crystal  symmetry  system  method  volume [Å³ per atom]  experimental value
ordered MoS0.5Se1.5  P-6m2  -  LDA  18.9  -
YTaSe4  C2/c  -  PBE  25.1  -
hafnium germanate  Cmmm  ε_biax = +1% in the (001) plane  LAK  11.2  unstrained HfGeO4 (I41/a): volume 10.34 Å³/atom (diffraction)
tantalum mononitride  P6_3/mmc  -  r²SCAN+rVV10  10.8  volume 9.89 Å³/atom (diffraction)
HfTaSiGe  Pmm2  under 16 GPa  r2SCAN  15.6  -
Ge2InSbTe5  P3m1  uniaxially strained by -1.6% along [1-100]  rev-vdW-DF2  31.0  -
ordered CdSe0.4Te0.6  R3m  -  PBE+D3(BJ)  32.2  -
D022 titanium trialuminide  -  under 3 GPa  PET-OMAD-S (machine-learned potential)  15.2  -
Y2PTe2S  P-3m1  -  PBE  24.6  -
NbW2MoS5Te3  Pm  ε_biax = -3% in the (001) plane  r²SCAN+D3(BJ)  20.1  -
ZrSnS2Se2  P2/m  ε_biax = -1.5% in the (100) plane  PBE+D3(BJ)  23.2  -
Y4Sc3InN8  P2/m  uniaxially strained by +2% along [001]  PET-MAD-S 1.6 (machine-learned potential)  13.3  -
NiCu5  C2/m  -  MS2  11.1  -
MgCdHg3Te5  Imm2  -  r2SCAN  35.1  -
Ba2STe  R-3m  -0.75% biaxial strain in the (0001) plane  r2SCAN  37.9  -
Ba2SnPbO6  P4/mmm  -  PBE  15.5  -